Simulation summary

Hg₃ZnSeSTe₂ (Cm) was studied in PET-OMAD-S (machine-learned potential), where its volume per atom equals 29 Å3/atom.
Within PET-OMat-S (machine-learned potential), Hg₃SeTe₂ (P3m1) is found to have a volume per atom of 35 Å3/atom.
In3Ga2P3As2 (R3m) was studied in PBEsol, where its volume per atom equals 24 Å3/atom.
BiSbSe₃ (R3m) was studied in MACE-MPA-0+D3(BJ) (machine-learned potential), where its volume per atom equals 27 Å3/atom.
AgCuZn2 (P4/mmm) was studied in PBE, where its volume per atom equals 15 Å3/atom.
Ni2Pd2Pt2Si3 (Amm2) was studied in SevenNet-l3i5 (machine-learned potential) (remark: doubtful: it relaxed to a cell whose proportions differ from the given one's by over 8%), where its volume per atom equals 14 Å3/atom.
Within PET-MAD-S 1.6 (machine-learned potential), Nb₂AsN (Pc) is found to have a volume per atom of 15 Å3/atom.
ordered Si₀.₅Sn₀.₁₂₅Ge₀.₃₇₅ (P-43m) was studied in r2SCAN, where its volume per atom equals 23 Å3/atom.
monoclinic ZrO2 (P21/c) was studied in MACE-MPA-0 (machine-learned potential), where its volume per atom equals 12 Å3/atom. Experimentally, ZrO2 (P21/c) has a volume of 11.72 Å³/atom (diffraction).
vacancy-ordered double perovskite cesium hexabromoplatinate (Fm-3m) was studied in PBE, where its volume per atom equals 38 Å3/atom.
Within PET-OMat-S (machine-learned potential), B3 aluminum phosphide is found to have a volume per atom of 21 Å3/atom.
Within PBEsol, manganese germanide (Mn₃Ge) (P6₃/mmc) is found to have a volume per atom of 11 Å3/atom.
Within PET-MAD-S 1.6 (machine-learned potential), ZnCdSeTe (Cm) is found to have a volume per atom of 29 Å3/atom.
Within r2SCAN, lead sulfide (PbS) (P6₃mc) is found to have a volume per atom of 28 Å3/atom. In experiments on PbS (Fm-3m), the volume is 25.91 Å³/atom (150 K, diffraction).
lanthanum palladium antimonide (LaPd₂Sb₂) (P4/nmm) was studied in r2SCAN, where its volume per atom equals 23 Å3/atom.
Within r2SCAN, InSn (P63/mmc) is found to have a volume per atom of 29 Å3/atom.